DFT results

According to PBE, an arsenic-on-silicon substitution (As_Si) in CoNb4Si (P4/mcc) (1-in-4 replacement) has a DOS near EF (about ±0.4 eV) of 0.874 states/eV per atom.

According to PBE, an aluminum-on-silicon substitution (Al_Si) in TaSiC2 (P63mc) (1-in-8 replacement) has a substitution energy of -0.35 eV.

At the PBEsol level, the (100) surface of HfTiO4 (I-4m2) (7.8 Å film) shows an IP of 6.89 eV.

According to HSE06, a (100) slab of ZrMgLi2O4 (I-4m2) (slab thickness = 4.2 Å) has a theoretical band-gap energy of 5.08 eV.

According to PET-MAD-S 1.6 (machine-learned potential), CaCdZnSb2 (P3m1) has a C44 of 15.00 GPa.

According to GLLB-SC, 2H-GaSb has a theoretical min. direct gap of 0.372 eV. In the lab, GaSb (P63mc) shows a band gap of 0.84 eV (nanostructure, monochromated valence EELS onset).

At the r²SCAN+rVV10 level, a two-dimensional crystal of BiSbTe3 (R3m) (thickness 1 layer) (remark: doubtful) shows an IP of 5.31 eV.

At the PET-MAD-S 1.6+D3(BJ) (machine-learned potential) level, ordered GaTe0.5Se0.5 (R3m) shows an E_f of -0.54 eV atom⁻¹.

At the PBE level, a (11-20) slab of ordered Ga0.5Al0.5P0.5Sb0.5 (R3m) (slab thickness = 6.2 Å) (remark: doubtful: so small a gap may close between the k-points) shows a theoretical band-gap energy of 0.02 eV.

According to LDA, a hydrogen-on-oxygen substitution (H_O) (next to 2 Nb) in Nb2TaSrO6 (Amm2) (1-in-18 replacement) (remark: doubtful: the average over energy may be far from the value at the Fermi level itself, and can even change the other way) has a DOS near EF (about ±0.4 eV) of 0.379 states/eV per atom.

According to HSE06@PBE, a (11-20) slab of 2H-ZnS (slab thickness = 3.8 Å) has an IP of 7.15 eV. When ZnS (phase not stated) is measured, the ionisation energy is 7.5 eV.

At the MS2 level, a sheet of Ga8Se5TeS2 (remark: doubtful: it includes the strain energy of another functional's geometry) shows an alloy formation energy referenced to the corresponding Ga8Se5S3 and Ga8Se5Te3 sheets of 3.920 meV atom⁻¹.

At the GFN1-xTB (tight binding) level, Mo3TaS8 (P-6m2) (remark: doubtful: it relaxed to a cell whose proportions differ from the given one's by over 8%) shows a DOS near EF (about ±0.4 eV) of 0.215 states/eV per atom.

At the HSE06@PBE level, Sn3MgO4 (P21/m) shows a theoretical band-gap energy of 0.85 eV.

At the optB88-vdW level, a neutral vacancy on the tin sublattice (V_Sn) in ordered Sn0.125Ge0.875 (Amm2) (tin-rich, 32 atoms/cell) (remark: doubtful: it includes the strain energy of another functional's geometry) shows a defect formation energy of 1.11 eV.

At the PBEsol level, neutral antisite zirconium on the titanium sublattice (Zr_Ti) (site 1 of 2) in ordered Zr0.25Ti0.75Si2 (Amm2) (36-atom host supercell, chemical potentials taken from the elemental phases) shows a defect formation energy of -0.01 eV.

According to PBEsol, a (010) slab of Ta2O5 (Cmmm) (slab thickness = 6.5 Å) has a mean nearest-neighbour (NN) spacing of 1.926 Å, a vertical distance between the film's topmost and bottommost nuclei of 4.522 Å and a minimum distance between any two atoms of 1.879 Å.

According to r2SCAN, a (110) slab of cubic TlI (slab thickness = 11.9 Å) has a theoretical min. direct gap of 2.474 eV. When bulk TlI (Cmcm) is measured, the band gap is 2.8 eV.

At the HSE06 level, a two-dimensional crystal of Zn2PBr (P3m1) (4 monolayers) shows a theoretical band-gap energy of 0.60 eV.

At the rev-vdW-DF2 level, an oxygen-on-nitrogen substitution (O_N) (site 5 of 5) in Al2Ga4N5P (P3m1) (5% O doping) shows a DOS near EF (about ±0.4 eV) of 0.083 states/eV per atom.

According to PBE+D3(BJ), a two-dimensional crystal of ordered Hf0.5Zr0.5S2 (C2/m) (thickness 1 layer) has a CBM depth below vacuum of 5.27 eV.

At the optB88-vdW level, 2H-WSe2 (+2.4% biaxial strain in the (0001) plane) shows a theoretical maximum bandgap in the neighbourhood of the Fermi energy of 0.855 eV and a theoretical occupied-unoccupied gap of 0.855 eV. In the lab, unstrained WSe2 (P63/mmc) shows a band gap of 1.16 eV (single crystal, indirect, photocurrent spectroscopy).

At the PBE+D3(BJ) level, a neutral S vacancy (site 3 of 3) in NbWS3Se (P3m1) (under +2% of biaxial strain in the (0001) plane, 24-atom cell, from the pure elements) shows a defect formation energy of 4.10 eV.

According to MACE-MPA-0 (machine-learned potential), TiBr3Cl (C2) (remark: doubtful: it includes the strain energy of another functional's geometry) has an E_f of -1.43 eV atom⁻¹.

According to RPBE, a (0001) slab of SnO2 (P3121) (slab thickness = 10.4 Å) has an IP of 6.97 eV. Measurements on SnO2 (P42/mnm) find an ionisation energy of 7.9 eV (valence band maximum relative to vacuum).

According to SevenNet-0 (machine-learned potential), HfTaRe (Imma) has a volume per atom of 18.7 Å³/atom.

According to PBEsol, NiTc (P4/mmm) has a theoretical density of 10.72 g/cm^3, a mean nearest-neighbour (NN) spacing of 2.539 Å, a mean nearest-neighbour (NN) distance of technetium for a coordination number of 12 of 2.580 Å and a mean nearest-neighbour (NN) distance of nickel for a coordination number of 12 of 2.580 Å.

According to PBEsol, zinc-blende InP (F-43m) has a theoretical band-gap energy of 0.57 eV. Experiment gives InP (F-43m) a band gap of 1.34 eV (298 K).

According to MACE-MPA-0 (machine-learned potential), a (010) slab of AlNi2As (Pmn21) (slab thickness = 10.8 Å) has a surface energy of 1.73 J/m².

At the PBEsol level, a (001) slab of CuNi (P4/nmm) (slab thickness = 14.1 Å) shows an electronic density of states at the Fermi level N(EF) of 1.320 states/eV per atom, a spin polarization near EF of -67.20 % and a maximum site-projected spin moment of 0.423 μ_B.

At the r2SCAN level, ordered AlP0.5As0.5 (R-3m) shows a DOS near EF (about ±0.4 eV) of 0.285 states/eV per atom.

At the PBE level, Zn4PdAg3 (R-3m) (remark: doubtful: it includes the strain energy of another functional's geometry) shows an E_f of -0.12 eV atom⁻¹.